Calculated properties

Within PBEsol, monoclinic Ge4 Si7 Sn1 (#8) (-2% biaxial strain parallel to (010)) is found to have a lattice constant a of 14.38 Å, a b of 3.986 Å, a unit-cell parameter c of 9.259 Å, a crystallographic density Dx of 3.944 g/cc, an average nearest-neighbour interatomic distance of 2.369 Å and a shortest Si–X distance (X in the first shell) of 2.310 Å.

monoclinic Ag2 As1 Cu1 S4 (#5) was studied in r2SCAN, where its lattice constant a equals 8.046 Å, its b equals 10.35 Å, its unit-cell parameter c equals 5.687 Å, its crystallographic density Dx equals 4.784 g/cc and its average nearest-neighbour interatomic distance equals 2.309 Å.

trigonal Cu1 Ni2 Sc3 (#164) (-2.4% biaxial strain parallel to (0001)) was studied in r2SCAN, where its lattice constant a equals 4.382 Å, its unit-cell parameter c equals 11.27 Å, its crystallographic density Dx equals 5.596 g/cc, its average nearest-neighbour interatomic distance equals 2.693 Å, its shortest Cu–X distance (X in the first shell) equals 2.695 Å and its maximum first-shell bond length around copper equals 2.858 Å.

tetragonal yttrium niobate (#88) was studied in r2SCAN, where its lattice constant a equals 5.199 Å, its unit-cell parameter c equals 10.98 Å, its crystallographic density Dx equals 5.502 g/cc, its average nearest-neighbour interatomic distance equals 1.952 Å, its shortest O–X distance (X in the first shell) equals 1.874 Å and its maximum first-shell bond length around oxygen equals 1.874 Å. When YNbO4 (I41/a) is measured, a = 5.16, c = 10.91 Å (scheelite) and the density is 5.7 g/cm³ (fergusonite, tetragonal, natural mineral).

rhombohedral Cd1 Hg3 Te7 Zn3 (#160) (-1.2% biaxial strain parallel to (0001)) was studied in r2SCAN, where its lattice constant a equals 4.448 Å, its unit-cell parameter c equals 78.29 Å, its crystallographic density Dx equals 6.698 g/cc, its average nearest-neighbour interatomic distance equals 2.719 Å, its shortest Cd–X distance (X in the first shell) equals 2.793 Å and its maximum first-shell bond length around cadmium equals 2.814 Å.

Within r2SCAN, orthorhombic Cu1 Mo1 Ru1 W1 (#25) (under an applied pressure of 7.5 GPa) is found to have a lattice constant a of 2.734 Å, a b of 4.317 Å, a unit-cell parameter c of 4.697 Å, a crystallographic density Dx of 13.31 g/cc, an average nearest-neighbour interatomic distance of 2.651 Å and a shortest W–X distance (X in the first shell) of 2.683 Å.

Within r2SCAN, tetragonal Co4 Mo1 Ti5 (#123) is found to have a lattice constant a of 3.031 Å, a unit-cell parameter c of 14.66 Å, a crystallographic density Dx of 7.039 g/cc and an average nearest-neighbour interatomic distance of 2.578 Å.

Within r2SCAN+D3(BJ), triclinic C16H12N8O2 (#2) is found to have a lattice constant a of 5.318 Å, a unit-cell parameter c of 9.272 Å, a crystallographic density Dx of 1.599 g/cc and an average nearest-neighbour interatomic distance of 1.167 Å.

orthorhombic La2 Mn4 Sn4 Y1 (#71) (under an applied pressure of 4 GPa) was studied in r2SCAN (remark: not the ground state), where its lattice constant a equals 4.633 Å, its b equals 7.172 Å, its unit-cell parameter c equals 15.12 Å, its crystallographic density Dx equals 7.018 g/cc, its average nearest-neighbour interatomic distance equals 2.855 Å and its shortest Y–X distance (X in the first shell) equals 3.136 Å.

monoclinic Ga1 In2 Se2 Te1 (#8) (-2% strain applied along the [100] axis) was studied in HSE06+D3, where its lattice constant a equals 20.63 Å, its b equals 4.059 Å, its unit-cell parameter c equals 8.991 Å, its crystallographic density Dx equals 5.356 g/cc, its average nearest-neighbour interatomic distance equals 2.612 Å and its shortest Te–X distance (X in the first shell) equals 2.637 Å.

double perovskite La2ZnPtO6 was studied in PBEsol, where its lattice constant a equals 5.540 Å, its b equals 5.716 Å, its unit-cell parameter c equals 9.627 Å, its crystallographic density Dx equals 8.447 g/cc, its average nearest-neighbour interatomic distance equals 2.100 Å and its conventional unit cell angle β equals 125.1 °. Experimentally, it has a = 5.594, b = 5.688 Å (X-ray powder Rietveld, on the paper's own axes).

Within r2SCAN+rVV10, InB3N2P2 (Pmm2) is found to have a lattice constant a of 3.064 Å, a b of 6.691 Å, a unit-cell parameter c of 5.509 Å, a crystallographic density Dx of 3.488 g/cc, an average nearest-neighbour interatomic distance of 1.713 Å and a shortest N–X distance (X in the first shell) of 1.399 Å.

trigonal Al1 Na1 Te2 (#164) was studied in PBEsol, where its lattice constant a equals 4.051 Å, its unit-cell parameter c equals 7.457 Å, its crystallographic density Dx equals 4.782 g/cc and its average nearest-neighbour interatomic distance equals 2.901 Å.

Within r2SCAN, rhombohedral Al1 Ga3 O8 Zn2 (#166) is found to have a lattice constant a of 5.874 Å, a unit-cell parameter c of 14.27 Å, a crystallographic density Dx of 5.785 g/cc, an average nearest-neighbour interatomic distance of 1.948 Å, a shortest Ga–X distance (X in the first shell) of 1.979 Å and a maximum first-shell bond length around gallium of 1.996 Å.

HfPd7 (Fm-3m) (at 6 GPa) was studied in r2SCAN, where its lattice constant a equals 7.821 Å, its crystallographic density Dx equals 12.82 g/cc, its average nearest-neighbour interatomic distance equals 2.765 Å, its shortest Hf–X distance (X in the first shell) equals 2.765 Å, its maximum first-shell bond length around hafnium equals 2.765 Å and its volume change equals -2.893 %.

Within r2SCAN+rVV10, monoclinic Se6 Te1 Ti2 (#12) is found to have a lattice constant a of 16.50 Å, a b of 3.676 Å, a unit-cell parameter c of 7.562 Å, a crystallographic density Dx of 5.207 g/cc, an average nearest-neighbour interatomic distance of 2.579 Å and a conventional unit cell angle β of 104.1 °.

Within PBEsol, cubic Ge1 Li1 Lu1 Ni1 (#216) is found to have a lattice constant a of 6.137 Å, a crystallographic density Dx of 9.001 g/cc and an average nearest-neighbour interatomic distance of 2.657 Å.

tetragonal Fe3 Ta2 Ti1 (#123) was studied in PBEsol, where its lattice constant a equals 2.991 Å, its unit-cell parameter c equals 8.986 Å, its crystallographic density Dx equals 11.93 g/cc and its average nearest-neighbour interatomic distance equals 2.584 Å.

trigonal Ge6 Pb1 Si5 (#156) was studied in r2SCAN, where its lattice constant a equals 3.976 Å, its unit-cell parameter c equals 19.97 Å, its crystallographic density Dx equals 4.758 g/cc, its average nearest-neighbour interatomic distance equals 2.430 Å, its shortest Ge–X distance (X in the first shell) equals 2.392 Å and its maximum first-shell bond length around germanium equals 2.619 Å.

Within r2SCAN, trigonal Co8 Mo1 Ti2 W1 (#156) (remark: doubtful) is found to have a lattice constant a of 4.715 Å, a unit-cell parameter c of 7.688 Å, a crystallographic density Dx of 9.504 g/cc, an average nearest-neighbour interatomic distance of 2.451 Å, a shortest Co–X distance (X in the first shell) of 2.312 Å and a maximum first-shell bond length around cobalt of 2.403 Å.

C14H14N4O4 (P-1) (+4.5% biaxial strain in the (100) plane) was studied in HSE06+D3, where its lattice constant a equals 4.458 Å, its b equals 9.139 Å, its unit-cell parameter c equals 9.356 Å, its crystallographic density Dx equals 1.425 g/cc, its average nearest-neighbour interatomic distance equals 1.134 Å and its shortest N–X distance (X in the first shell) equals 1.246 Å.

ZnPo (P63mc) (+1% biaxial strain in the (0001) plane) was studied in r2SCAN, where its lattice constant a equals 4.507 Å, its unit-cell parameter c equals 7.308 Å, its crystallographic density Dx equals 7.088 g/cc, its average nearest-neighbour interatomic distance equals 2.748 Å, its shortest Zn–X distance (X in the first shell) equals 2.748 Å and its maximum first-shell bond length around zinc equals 2.755 Å. In the lab, unstrained ZnPo (sphalerite, F-43m) shows a density of 7.2 g/cm³.

Within PBEsol, cubic C6 Fe1 Mn1 N6 Rb2 (#225) (-0.5% strain applied along the [111] axis) is found to have a lattice constant a of 9.892 Å, a crystallographic density Dx of 3.005 g/cc, an average nearest-neighbour interatomic distance of 1.559 Å, a shortest Mn–X distance (X in the first shell) of 1.906 Å, a maximum first-shell bond length around manganese of 1.906 Å and an avg. transverse strain εT of 0.238 %.

rhombohedral In2 N5 Sc2 Y1 (#160) was studied in r2SCAN, where its lattice constant a equals 3.300 Å, its unit-cell parameter c equals 39.99 Å, its crystallographic density Dx equals 6.318 g/cc and its average nearest-neighbour interatomic distance equals 2.309 Å.